DFT results

Task: estimate the hybrid DFT (HSE06) result for CaZrN$_2$ (Imma).
Answer: cell volume per atom 13 Å³/atom

Q: What does PET-MAD-S 1.6 (machine-learned potential) give for Al$_2$PN (Cm)?
A: The cell volume per atom is 15 Å³/atom.

Q: What does DFT (PBEsol) give for NaLiNiO$_2$ (P3m1)?
A: The cell volume per atom is 10 Å³/atom.

Q: What does MACE-MPA-0 (machine-learned potential) give for LiZrCu$_4$ (F-43m)?
A: The cell volume per atom is 14 Å³/atom.

Q: What does DFT (r2SCAN) give for Sc$_2$SiGeO$_7$ (Imma)?
A: The cell volume per atom is 10 Å³/atom.

Task: estimate the r²SCAN+D3(BJ)-ATM result for ZrS3 (P21/m).
Answer: cell volume per atom 21 Å³/atom

Q: What does r²SCAN+rVV10 give for FeGeOSe (Pca21) (remark: not the ground state)?
A: The cell volume per atom is 18 Å³/atom.

Q: What does rVV10 give for ordered HfTe$_{1.75}$S$_{0.25}$ (P3m1)?
A: The cell volume per atom is 31 Å³/atom.

Q: What does DFT (r2SCAN) give for NiAuSn2 (Pmmn)?
A: The cell volume per atom is 20 Å³/atom.

Task: estimate the DFT (PBEsol) result for Hf$_2$VSi$_2$Ge (Cmmm).
Answer: cell volume per atom 16 Å³/atom

Task: estimate the DFT (PBEsol) result for Ca2BiF (P21/c).
Answer: cell volume per atom 26 Å³/atom

Task: estimate the rigid-ion Morse (force field) result for Ba$_3$Sr$_2$CaO$_6$ (C2).
Answer: cell volume per atom 18 Å³/atom

Q: What does DFT (PBEsol) give for Ta$_3$Nb$_4$ (I4/mmm)?
A: The cell volume per atom is 18 Å³/atom.

Task: estimate the EAM (force field) result for MgPt$_2$Ni (I4/mmm) (remark: doubtful: it relaxed to a cell whose proportions differ from the given one's by over 8%).
Answer: cell volume per atom 15 Å³/atom

Task: estimate the hybrid DFT (HSE06) result for ordered FeSbSe$_{0.5}$S$_{0.5}$ (P-1).
Answer: cell volume per atom 17 Å³/atom

Task: estimate the DFT (PBEsol) result for V$_2$Te$_3$ (R-3) (remark: not the ground state).
Answer: cell volume per atom 23 Å³/atom

Task: estimate the r²SCAN+D3(BJ) result for TaRuRhGe (I-4m2).
Answer: cell volume per atom 15 Å³/atom

Task: estimate the DFT (r2SCAN) result for Sr$_3$Pd$_6$Sn$_3$As$_2$P (Fmm2).
Answer: cell volume per atom 21 Å³/atom

Task: estimate the DFT (PBEsol) result for InSnBi (F-43m).
Answer: cell volume per atom 33 Å³/atom

Task: estimate the hybrid DFT (HSE06) result for Zn$_3$Se$_2$Te (Cc).
Answer: cell volume per atom 25 Å³/atom

Q: What does DFT (PBEsol) give for ordered BaCuP$_{0.5}$Sb$_{0.5}$ (Amm2)?
A: The cell volume per atom is 26 Å³/atom.

Task: estimate the PET-OMAD-S+D3(BJ) (machine-learned potential) result for In2Al5GaSe4S4 (Cm).
Answer: cell volume per atom 23 Å³/atom

Q: What does DFT (PBEsol) give for Zr$_5$NO$_2$ (C2/c)?
A: The cell volume per atom is 15 Å³/atom.

Q: What does PET-OMat-S+D3(BJ) (machine-learned potential) give for CaBiTe$_2$Br (C2/m)?
A: The cell volume per atom is 35 Å³/atom.

Task: estimate the DFT (r2SCAN) result for Sc3RhGaAl2SnGe (Pm).
Answer: cell volume per atom 18 Å³/atom

As measured, Li3As (P63/mmc) has a volume of 16.27 Å³/atom (diffraction).
Q: What does DFT (r2SCAN) give for lithium arsenide (Immm)?
A: The cell volume per atom is 14 Å³/atom.

Task: estimate the DFT (r2SCAN) result for Mo$_2$CoIr$_2$Si$_4$ (Imm2).
Answer: cell volume per atom 15 Å³/atom

Q: What does DFT (PBEsol) give for Ti$_4$MoAl$_3$ (I4/mmm)?
A: The cell volume per atom is 16 Å³/atom.

Q: What does PET-MAD-S 1.6 (machine-learned potential) give for RuSeTe (P2$_1$3)?
A: The cell volume per atom is 20 Å³/atom.

Q: What does DFT (r2SCAN) give for ZnAlGaSeTe$_3$ (P1)?
A: The cell volume per atom is 29 Å³/atom.

Q: What does BEEF-vdW give for NbVCu4 (C2/m)?
A: The cell volume per atom is 13 Å³/atom.

Task: estimate the DFT (r2SCAN) result for MoNi$_2$Si$_3$ (R3m).
Answer: cell volume per atom 14 Å³/atom